We ran PBEsol on CdCu3SnSiO8 (R3m) (-3% biaxial strain in the (0001) plane, other dimensions held) (remark: doubtful) and found that its energy relative to the unstrained cell is 21.93 meV/atom.
We ran PBEsol on WS2 (tungsten disulphide) (P2_1/c) (uniaxially strained by -3% along [001], zero transverse strain) (remark: doubtful) and found that its longest distance from S to its first shell of neighbours is 2.643 Å.
We ran PBE on SnGeSe2 (R-3m) (biaxially strained by -1.2% in the (0001) plane) and found that its lattice constant a is 4.090 Å, its lattice constant c is 20.58 Å, its density is 5.835 g/cm³, its mean distance to the nearest neighbour is 2.884 Å, its shortest distance from Sn to its first shell of neighbours is 2.993 Å and its longest distance from Sn to its first shell of neighbours is 2.993 Å.
We ran PBE+U on Tl14Fe2O9 (P3) and found that its magnetic moment is 0.40 μB/atom.
When GaB3N2Sb2 (Pmm2) is calculated with rVV10 (remark: without LO-TO splitting), the highest zone-center phonon is 1336 cm-1.
When Ni (Fm-3m) is calculated with WC, the magnetic moment is 0.65 μB/atom. Experiment gives it a saturation moment per atom of 0.604 μB (fcc, 0 K).
We ran PBEsol on Ti2Ta2Co5Ni (P4mm) (+2% strain applied along the [001] axis) and found that its magnetic moment is 0.38 μB/atom.
We ran WC on Sr2ZrRuO6 (Amm2) (at 2 GPa) (remark: doubtful) and found that its magnetic moment is 0.13 μB/atom.
We ran SevenNet-0 (machine-learned potential) on Y2Sc3InN6 (Cm) (biaxially strained by -2.4% in the (001) plane) and found that its volume is 12.5 Å³/atom.
We ran HSE06 on CdMgSn2O6 (R3) (biaxially strained by +2.4% in the (11-20) plane) (remark: doubtful: it includes the strain energy of another functional's geometry) and found that its energy relative to the unstrained cell is 20.72 meV/atom.
When PTaO4 (Cmmm) is calculated with optB88-vdW, the calculated band gap is 0.00 eV.
When defect chalcopyrite mercury gallium selenide (-1.5% strain applied along the [001] axis) is calculated with HSE06@PBE, the calculated band gap is 1.80 eV. Experimentally, unstrained HgGa2Se4 (I-4) has a band gap of 1.95 eV (single crystal, photoelectric measurements).
When ZnSiN2 (R3m) is calculated with HSE06@PBE, the calculated band gap is 2.06 eV.
We ran r2SCAN+rVV10 on PdTe2 (palladium ditelluride) (P-3m1) and found that its formation energy is -0.35 eV/atom. In the lab, it shows a formation enthalpy of -75.75 kJ/mol (298.15 K, solution calorimetry).
We ran PBE on Nb3TaC3Si (P3m1) and found that its volume is 12.6 Å³/atom.
When hexagonal-diamond germanium (P6_3/mmc) (biaxially strained by +3.6% in the (10-10) plane, cell otherwise fixed) is calculated with Tersoff (force field) (remark: without LO-TO splitting), the highest zone-center phonon is 310 cm-1. Experimentally, unstrained Ge (4-layer polytype, P63/mmc) has a highest zone-centre phonon of 299 cm⁻¹ (powder, Raman).
When Pt7NiGe2Si6 (Pm) (+0.8% strain applied along the [100] axis) is calculated with LDA, the density of states within about 0.4 eV of the Fermi level is 0.266 states/eV per atom, the energy relative to the unstrained cell is 0.631 meV/atom and the uniaxial stress, positive in tension is 1.639 GPa.
When NbTa2 (P-3m1) is calculated with PET-OMat-S (machine-learned potential) (remark: without LO-TO splitting), the highest zone-center phonon is 162 cm-1.
We ran r2SCAN+D3(BJ)-ATM on thorianite (thoria) and found that its electron effective mass is 1.56 m_e.
We ran r²SCAN on TiNb2TaC4 (P2/m) (biaxially strained by +0.8% in the (010) plane) and found that its longest distance from Ta to its first shell of neighbours is 2.227 Å and its strain normal to the (010) plane is -0.450 %.
We ran rev-vdW-DF2 on W2S3Te (Imm2) (+1% strain applied along the [100] axis) (remark: doubtful: the gap is so narrow that the bands may be inverted) and found that its electron effective mass is 0.43 m_e.
We ran LAK on Ta2W2Mo (I4mm) and found that its calculated band gap is 0.00 eV.
We ran PET-OMat-S (machine-learned potential) on rutile titania (biaxially strained by -0.75% in the (001) plane) and found that its volume is 10.6 Å³/atom. In experiments on unstrained TiO2 (P42/mnm), the volume is 10.38 Å³/atom (diffraction).
When SnSi2CGe2 (Imm2) (+2.4% biaxial strain in the (010) plane, other dimensions held) is calculated with PBE, the density of states within about 0.2 eV of the Fermi level is 0.023 states/eV per atom, the energy relative to the unstrained cell is 13.37 meV/atom and the mean in-plane stress, positive in tension is 4.393 GPa.
We ran r²SCAN on ScGa2Y3N6 (C2/m) and found that its calculated band gap is 1.35 eV.
When cinnabar-type mercuric telluride is calculated with PET-OMAD-S (machine-learned potential), the volume is 29.9 Å³/atom. As measured, HgTe (F-43m) has a volume of 33.85 Å³/atom (diffraction).
We ran r2SCAN+SOC on Cs2CuYBr6 (Fm-3m) (remark: without LO-TO splitting) and found that its highest zone-center phonon is 188 cm-1.
When Gd10RhCd3 (P6_3/mmc) is calculated with PBE+U, the volume is 29.5 Å³/atom.
We ran PBEsol on ZnSiO3 (zinc metasilicate) (Ibam) (-1% strain applied along the [010] axis) and found that its longest distance from O to its first shell of neighbours is 1.633 Å and its mean transverse strain is 0.423 %.
When B2AsSb (P-4m2) is calculated with RPBE+D3, the formation energy is 0.21 eV/atom.
We ran PBEsol on MgCuP (Pnma) (biaxially strained by +2% in the (100) plane) and found that its volume is 14.9 Å³/atom.
We ran PBEsol on CdTiP2 (R3m) (remark: doubtful) and found that its hole mass (harmonic mean over directions) is 0.794 m_e.